Formula, Symmetry, System, Method, Atomic volume [Å3/atom], observed
B2 VMn, -, -, CHGNet 0.3.0 (machine-learned potential), 11.9, volume 12.19 Å³/atom (diffraction)
CdAs2, I4122, -, LDA, 24.1, -
Sr2Fe2OS2F2, I4/mmm, -, PET-OMat-S (machine-learned potential), 17.1, "volume 16.32 Å³/atom (293 K, diffraction)"
rhombohedral La2PbTiO6, #148, -, PBE+U, 15.5, -
monoclinic CdMn2ZnSe4, #6, (100) in-plane biaxial strain of +1.5%, MACE-MPA-0 (machine-learned potential), 27.0, -
monoclinic Hf4Zr2CP5, #8, -, MACE-MPA-0 (machine-learned potential), 16.9, -
Cu3Rh, R-3m, -, PBE, 12.7, -
Ti3SiSe8, C2/m, -0.8% biaxial strain in the (100) plane, PBEsol, 20.4, -